First-principles data

Task: estimate the PBEsol result for trigonal AlAs3Ga2 (P3m1) (-2.25% biaxial strain in (0001), no Poisson relaxation).
Answer: calculated energy band gap 0.95 eV

Task: estimate the PBEsol result for cubic La2O6TiZn (Fm-3m).
Answer: calculated energy band gap 2.32 eV
In experiments on La2O6TiZn (P21/c), the band gap is 3.9 eV (powder, diffuse reflectance).

Q: What does GW (G₀W₀@PBE) give for rock salt BaSe (ε_biax = +2.4% in the (001) plane)?
A: The calculated energy band gap is 3.22 eV.
In experiments on unstrained BaSe (Fm-3m), the band gap is 3.58 eV.

Task: estimate the r²SCAN result for hexagonal AlP3Y2 (P-6m2).
Answer: calculated energy band gap 0.00 eV